[DFT (PBEsol)] Ag (Fm3̄m): volume = 17 Å³ per atom [expt.: volume = 17.05 Å³/atom (293 K, diffraction)]
[LAK] inverse perovskite Ba₃PbO: volume = 35 Å³ per atom [expt.: volume = 32.54 Å³/atom (diffraction)]
[rSCAN] zinc blende ZnSe (F4̄3m): volume = 23 Å³ per atom [expt.: volume = 22.76 Å³/atom (diffraction)]
[DFT (PBEsol)] Rb₂PtGe₂ (P3̄m1): volume = 41 Å³ per atom
[DFT (PBE)] RhO₂ (P4₂/mnm): volume = 11 Å³ per atom
[PET-OMAD-S (machine-learned potential)] AlB2-type ZrB₂, at 10 GPa: volume = 10 Å³ per atom [expt.: ZrB2 (P6/mmm) at ambient pressure: volume = 10.18 Å³/atom (diffraction)]
[DFT (PBEsol)] SiGe (Pmma): volume = 21 Å³ per atom
[DFT (PBEsol)] alpha-LiAlO₂ (R3̄m), -0.8% biaxial strain in the (11-20) plane: volume = 8 Å³ per atom [expt.: unstrained LiAlO2 (P41212): volume = 10.52 Å³/atom (diffraction)]
[DFT (PBE)] fcc VH₂: volume = 6 Å³ per atom [expt.: volume = 6.49 Å³/atom (diffraction)]
[GFN1-xTB (tight binding)] CuPt-type InGaP₂: volume = 24 Å³ per atom
[DFT-LDA] GaBAs₂ (P4̄m2): volume = 18 Å³ per atom
[DFT (PBEsol)] InAlN₂ (Pmc2₁): volume = 13 Å³ per atom
[DFT (PBEsol)] B₂AsSb (P4̄m2), -2.25% biaxial strain in the (001) plane: volume = 15 Å³ per atom
[DFT (PBEsol)] cubic BAs (F4̄3m), at 12 GPa: volume = 13 Å³ per atom [expt.: BAs (F-43m) at ambient pressure: volume = 13.63 Å³/atom (diffraction)]
[DFT (PBEsol)] hexagonal ZnTe (P6₃mc): volume = 28 Å³ per atom [expt.: volume = 27.59 Å³/atom (diffraction)]
[DFT (PBEsol)] Au (Im3̄m): volume = 17 Å³ per atom [expt.: Au (Fm-3m): volume = 16.88 Å³/atom (293 K, diffraction)]
[DFT (PBEsol)] hexagonal Li3P (P63/mmc), +1% biaxial strain in the (0001) plane (remark: doubtful): volume = 15 Å³ per atom [expt.: unstrained Li3P (P63/mmc): volume = 14.63 Å³/atom (167 K, diffraction)]
[DFT (PBEsol)] In₂Sn (Fm3̄m): volume = 30 Å³ per atom
[DFT (PBEsol)] Zr₄Al₂CN (P3̄m1): volume = 17 Å³ per atom
[DFT (PBEsol)] cubic CsCaBr₃: volume = 36 Å³ per atom
[MS2] MoAs (I4₁md): volume = 16 Å³ per atom
[WC] SrGaGeH (P3m1), +0.5% biaxial strain in the (0001) plane: volume = 19 Å³ per atom
[DFT (PBEsol)] rock salt HfC, +1% biaxial strain in the (110) plane: volume = 12 Å³ per atom
[r2SCAN meta-GGA] Al₂BAs₃ (I4̄m2): volume = 20 Å³ per atom